Calculated properties

With r2SCAN, we obtain for Ba2O(SO4) (I4/mcm, No. 140) an atomic volume of 18.8 Å3/atom.

Calculations on ordered Mg0.4Cd0.6Te0.2S0.8 (Cm, No. 8) with r2SCAN yield an atomic volume of 25.9 Å3/atom.

With r2SCAN+rVV10, we obtain for ScSbS4 (P-1, No. 2) an atomic volume of 24.1 Å3/atom.

Calculations on NdNiRu (Imma, No. 74) with r2SCAN yield an atomic volume of 17.2 Å3/atom.

Calculations on HfMnGe (Pnma, No. 62) with r2SCAN yield an atomic volume of 16.5 Å3/atom.

With r2SCAN, we obtain for Al2(PO4)(OH)3 (C2/m, No. 12) an atomic volume of 9.5 Å3/atom.

With r2SCAN, we obtain for PdIrO4 (P2/m) an atomic volume of 10.7 Å3/atom.

Calculations on CsNa2PrSb2O6 (P-3, No. 147) with r2SCAN+rVV10 yield an atomic volume of 19.6 Å3/atom.

With r2SCAN, we obtain for Ba5Hg (C2/m, No. 12) an atomic volume of 55.7 Å3/atom.

With r2SCAN, we obtain for Ruddlesden-Popper Ba2ZrO4 (I4/mmm, No. 139) an atomic volume of 17.1 Å3/atom. When it is measured, the volume is 17.16 Å³/atom (diffraction).

Calculations on PbMoF6 (P-1, No. 2) with r2SCAN yield an atomic volume of 13.4 Å3/atom.

Calculations on RbMg4As3 (P4/mmm) with r2SCAN yield an atomic volume of 26.1 Å3/atom.

With r2SCAN, we obtain for Ti3Co2Ga3 (P-62m, No. 189) an atomic volume of 14.2 Å3/atom.

With r2SCAN+rVV10, we obtain for NaGa(SO4)2 (C2/m, No. 12) an atomic volume of 11.6 Å3/atom.

Calculations on GdMgSn (I4/mmm, No. 139) with r2SCAN yield an atomic volume of 26.0 Å3/atom.

Calculations on Na4RuO4 (I4/m, No. 87) with r2SCAN yield an atomic volume of 13.1 Å3/atom.

With r2SCANh, we obtain for wurtzite-derived Mg2SbN3 an atomic volume of 13.4 Å3/atom.

Calculations on AuBe5-type ZrNi5 (F-43m, No. 216) with r2SCAN yield an atomic volume of 12.2 Å3/atom.

With r2SCAN, we obtain for PrCuGe2 (Cmcm) an atomic volume of 19.6 Å3/atom.

With r2SCAN+rVV10, we obtain for ReO3-type scandium trifluoride an atomic volume of 16.3 Å3/atom. When it is measured, the volume is 16.15 Å³/atom (300 K, diffraction).

Calculations on antiperovskite Sr3SbN (Pm-3m) with r2SCAN+rVV10 yield an atomic volume of 27.5 Å3/atom.

With r2SCAN, we obtain for Ba2YRuO6 (Fm-3m) an atomic volume of 14.6 Å3/atom. Experiment gives it a volume of 14.50 Å³/atom (diffraction).

Calculations on tetragonal SrSnO3 (I4/mcm) with r2SCAN yield an atomic volume of 13.2 Å3/atom. Measurements on SrSnO3 (Pnma) find a volume of 13.07 Å³/atom (diffraction).

With r2SCAN, we obtain for Y3IrO (Cmcm) an atomic volume of 20.3 Å3/atom.

With r2SCAN+rVV10, we obtain for ordered Mg0.5Cd0.5SnAs2 (I-4, No. 82) an atomic volume of 27.6 Å3/atom.

With r2SCAN, we obtain for famatinite Cu3SbS4 an atomic volume of 19.4 Å3/atom. Experiment gives it a volume of 19.49 Å³/atom (diffraction).

With r2SCAN+rVV10, we obtain for NaInTe2 (I4/mcm, No. 140) an atomic volume of 30.8 Å3/atom. Measurements on it find a volume of 31.53 Å³/atom (diffraction).

Calculations on FeRh3 (P6_3/mmc, No. 194) with r2SCAN yield an atomic volume of 13.5 Å3/atom.

Calculations on Ti2InN (P6_3/mmc, No. 194) with r2SCAN yield an atomic volume of 14.3 Å3/atom.

With r2SCAN, we obtain for Li6CoCl8 (Fm-3m, No. 225) an atomic volume of 17.8 Å3/atom. Experimentally, it has a volume of 17.99 Å³/atom (diffraction).

With r2SCAN+rVV10, we obtain for La3PN5 (I4/mcm, No. 140) an atomic volume of 14.3 Å3/atom.

Calculations on Y5Mo2O12 (C2/m, No. 12) with r2SCAN yield an atomic volume of 13.2 Å3/atom. In the lab, it shows a volume of 13.10 Å³/atom (diffraction).